Computed values

According to r2SCAN, the Sc_Np defect in a sheet of NpSeO5 (1 of 4 replaced) has a net spin moment of the cell of 0.000 μB and a largest spin moment on one atom of 0.000 μB.
According to HSE03, the neutral Rh_Ru defect in Ru-Rh-Al compound RuRhAl12 [Amm2] (56-site supercell) has a density of states within about 0.4 eV of the Fermi level of 0.285 states/eV per atom.
According to PET-OMAD-S (machine-learned potential), ordered Cd0.2Zn0.8S0.4Te0.6 [R3m] has an elastic constant C44 of 18.78 GPa, a Poisson's ratio (Hill average) of 0.319, a longitudinal speed of sound in a polycrystal of 3.963 km/s, a transverse speed of sound in a polycrystal of 2.045 km/s and an elastic Debye temperature of 231.6 K.
At the r2SCAN level, a (001) slab of Hf-Fe-Ni compound Hf6Fe5Ni [Immm] (film thickness 13.2 Å) shows a density of states within about 0.2 eV of the Fermi level of 0.768 states/eV per atom.
According to WC, the Al_Si defect in Ti3Si (titanium silicide) [Cmcm] (1 of 8 replaced) has a density of states within about 0.4 eV of the Fermi level of 1.015 states/eV per atom.
At the r2SCAN level, a (110) slab of Nb-V-Mn compound NbVMn2 [P4/mmm] (film thickness 6.2 Å) (remark: doubtful) shows a density of states within about 0.2 eV of the Fermi level of 0.598 states/eV per atom, a spin polarisation near the Fermi level of -4.46 % and a largest spin moment on one atom of 3.119 μB.
At the r2SCAN level, a (100) slab of Y-Pt-Bi compound Y2Pt2Bi [P4/mbm] (film thickness 15.8 Å) (remark: doubtful) shows a density of states within about 0.2 eV of the Fermi level of 0.405 states/eV per atom.
At the HSE12 level, neutral antisite vanadium on the Al sublattice in VMoMnFeAl [R3m] (35-site supercell) shows a density of states within about 0.4 eV of the Fermi level of 0.349 states/eV per atom.
According to r2SCAN, the neutral V_Au defect (next to 8 Al and 3 Au) in Co-Au-Al compound CoAu3Al6 [P3m1] (40-site supercell) has a density of states within about 0.4 eV of the Fermi level of 0.223 states/eV per atom.
At the r2SCAN level, the Mo_Cd defect in cadmium(II) telluride (CdTe) (1 of 16 replaced) (remark: doubtful: a missing or small moment may come from starting with too little spin, or none) shows a substitution energy of 3.62 eV.
At the r2SCAN level, an ordered AlP0.5As0.5(110) slab [I-42d] (film thickness 5.9 Å) shows a calculated band gap of 0.65 eV.
According to HISS, YMoN3 [P21/m] has a calculated smallest direct gap of 2.858 eV.
At the LDA+SOC level, a (11-20) slab of Cs2NaMnH6 (cesium sodium manganese hydride) [P-3m1] (film thickness 9.3 Å) shows a magnetic moment of 0.20 μB per atom.
According to LDA, the (110) surface of RbLiO [Pnma] (9.2 Å film) has a calculated band gap of 1.07 eV.
According to r2SCAN, the Zr_La defect in MgLaIr2Ge2 (magnesium lanthanum iridium germanide) [P-3m1] (1 of 6 replaced) has a density of states within about 0.4 eV of the Fermi level of 0.586 states/eV per atom.
At the optPBE-vdW level, a neutral Zn vacancy (5-fold site) in Sr3YZn4 [P4/mmm] (32-atom cell) shows a density of states within about 0.4 eV of the Fermi level of 0.760 states/eV per atom.
According to r2SCAN0, the neutral V_Se defect (site 3 of 5) in Cd5HgSe5Te [Cm] (36-site supercell) has a calculated widest gap near the Fermi level of 2.632 eV and a calculated gap between filled and empty levels of 2.632 eV.
At the GFN1-xTB (tight binding) level, ordered Bi2S0.5Te2Se0.5 [Cm] shows a bulk modulus of 68 GPa.
According to PBEsol, the Zn_In defect in U-Co-In compound U2Co2In [P4/mbm] (dopant: Zn, 25%) has a density of states within about 0.4 eV of the Fermi level of 1.868 states/eV per atom.
According to PBEsol, RhCu2In [P4/mmm] has a density of states within about 0.4 eV of the Fermi level of 0.293 states/eV per atom.
At the HSE06 level, a (010) slab of Pb6Se5 (lead selenide) [C2/m] (film thickness 12.6 Å) (remark: doubtful: this k-mesh is coarse for a metal) shows an ionization energy of 4.44 eV.
At the r2SCAN level, a (001) slab of potassium trifluoromanganate (KMnF3) [P21/m] (film thickness 8.8 Å) (remark: not the ground state) shows an electron affinity of 2.10 eV.
According to r2SCAN, Fe4Ir7Ni [P-3m1] has a density of states within about 0.4 eV of the Fermi level of 0.961 states/eV per atom, a spin polarisation near the Fermi level of -16.28 % and a largest spin moment on one atom of 3.082 μB.
According to MACE-MPA-0 (machine-learned potential), a neutral Na-on-K antisite in KNa2PO3S [Cm] (32-atom cell, from the pure elements) has a formation energy of 0.42 eV.
According to SCAN, Li substituting for Na in NaGaO2 [I-42d] (1 in 8) (remark: doubtful: it includes the strain energy of another functional's geometry) has a substitution energy of -0.23 eV.
According to PBEsol, a (010) slab of NaLiTe (sodium lithium telluride) [Pnma] (film thickness 9.1 Å) has an ionization energy of 4.58 eV.
According to vdW-DF3-opt2, an ordered Hf0.5Zr2.5C2(100) slab [C2/m] (film thickness 20.8 Å) (remark: doubtful: it includes the strain energy of another functional's geometry) has a surface energy of 1.68 J/m².
At the r2SCAN+D3(BJ)-ATM level, a sheet of ZrS2 [R-3m] (3 layers) shows an electron affinity of 5.42 eV.
According to r2SCAN+D3(BJ), a two-dimensional structure of InGaSe3 (indium gallium selenide) [Cmc21] (1-layer-thick film) has a cleavage energy of 0.28 J/m².
According to HSE06, the Sb_Al defect in θ-Al2Cu [I4/mcm] (dopant: Sb, 25%) has a density of states within about 0.4 eV of the Fermi level of 0.267 states/eV per atom.
According to r2SCAN, MnP-type palladium monosilicide [Pnma] has a lattice constant a of 5.598 Å, a lattice constant b of 3.429 Å and a lattice constant c of 6.151 Å. Experimentally, PdSi (Pnma) has a = 5.65, b = 3.4, c = 6.15 Å (powder, X-ray diffraction, on the paper's own axes).
According to BEEF-vdW, the Cd_Cu defect in CoCuF6 (cobalt copper fluoride) [C2/m] (1 of 4 replaced) (remark: doubtful) has a largest spin moment on one atom of 2.982 μB.